Calculated properties

- Ga1 Ni2 V1 (#225): HSEsol spin moment of Ni 0.09 μB, spin moment of V 0.87 μB
- perovskite KNiF3 (Pm-3m): LAK spin moment of Ni 1.72 μB; vs observed: ordered moment = 1.9 μB (perovskite, for Ni, neutron diffraction)
- 6H-B Ba3NiSb2O9: HSEsol spin moment of Ni 1.68 μB
- Ni3TeO6 (R3): rVV10 spin moment of Ni 1.49 μB; vs observed: ordered moment = 2.03 μB (for Ni, neutron powder diffraction)
- Mo3 Ni2 O8 (#186): PBE+D3 (remark: D3 may have made this false) spin moment of Ni 1.47 μB; vs observed: ordered moment = 1.1 μB (hexagonal, polar honeycomb M2Mo3O8 type, single crystal, for Ni, 2 K, single-crystal neutron diffraction)
- full-Heusler Ni2MnSn: RPBE spin moment of Ni 0.24 μB, spin moment of Mn 3.65 μB
- O'3-sodium nickel dioxide (#12): BEEF-vdW spin moment of Ni 0.72 μB; vs observed: ordered moment = 1 μB (monoclinic Jahn-Teller distorted layered structure, powder, for Ni, neutron diffraction)
- rutile-type nickelous fluoride: PBE0 spin moment of Ni 1.76 μB; vs observed: ordered moment = 2 μB (rutile, for Ni)
- Ni31 Si12 (#150): r2SCANh spin moment of Ni 0.00 μB
- nickel hexathiohypodiphosphate (#12): r2SCAN+rVV10 spin moment of Ni 1.39 μB; vs observed: ordered moment = 1.05 μB (monoclinic layered honeycomb, for Ni, quoted from earlier experiment)
- CdCl2-type nickelous chloride: r2SCANh spin moment of Ni 1.66 μB; vs observed: ordered moment = 2.11 μB (CdCl2 type, for Ni)
- columbite-type nickel(II) niobate: AM05 spin moment of Ni 1.48 μB